compound  space group  system  functional  remark  result  expt.
rock-salt KBr  -  -  DFT-PBEsol  -  static dielectric constant 5  static permittivity = 4.9 (B1, at 100 Hz to 10 GHz)
Mg2HgSSe2  I-4m2  -  PET-OMat-S (machine-learned potential)  -  C44 23.82 GPa; Poisson's ratio (Hill) 0.340; isotropic aggregate V_P 3.897 km/s; polycrystalline transverse sound velocity 1.917 km/s; Θ_D (elastic) 214.2 K  -
cubic Na8SO3  Pm-3m  -  DFT-PBE  -  K_0 39 GPa  -
H-phase Ti2CS  -  -  RPBE  -  N(E) within ~0.2 eV of E_F 0.274 states/eV per atom  -
tetragonal AgSn3  I4/mmm  -  AM05  -  mean atomic volume 24 Å³ per atom  -
cubic InB3N4  P-43m  +1.5% isotropic strain within the (001) plane  MACE-MPA-0 (machine-learned potential)  -  mean atomic volume 8 Å³ per atom  -
tetragonal TiCuAl  I4mm  -  DFT-r2SCAN  -  C13 109.4 GPa; C33 185.4 GPa; C44 112.5 GPa; direction-averaged ω_p 3.947 eV; ħω_p,ab 3.618 eV; c-axis Drude plasma frequency 4.535 eV  -
B2 RhAl  Pm-3m  on the lattice of RhGa  optB88-vdW  without LO-TO splitting  maximum zone-center phonon frequency (no LO-TO splitting) 230 cm^-1  -
tetragonal NiCuAl2  P4/mmm  -  DFT (LDA)  -  C13 150.3 GPa; C33 209.0 GPa; C44 133.9 GPa; Poisson's ratio (Hill) 0.301; isotropic aggregate V_P 6.713 km/s; polycrystalline transverse sound velocity 3.581 km/s  -
zinc-blende ZnO  -  -  DFT-PBEsol  -  C44 62.99 GPa; Poisson's ratio (Hill) 0.379; isotropic aggregate V_P 5.887 km/s; polycrystalline transverse sound velocity 2.603 km/s; Θ_D (elastic) 384.4 K  ZnO (P63mc): longitudinal speed of sound = 5.96 km/s (Voigt-Reuss-Hill average of measured elastic constants), Debye temperature = 416 K; ZnO (hexagonal, P63mc): Poisson's ratio = 0.358 (polycrystal, 293 K); ZnO (wurtzite, P63mc): transverse speed of sound = 2945 m/s, or 2.945 km/s
fcc Ti  -  -0.8% isotropic strain within the (111) plane  DFT (LDA)  -  calculated band-gap energy 0.0 eV  unstrained Ti (P63/mmc): band gap = 0 eV (a metal, no gap)
chalcopyrite LiAlTe2  -  -  DFT (LDA)  -  average electron effective mass 0.37 m_0  -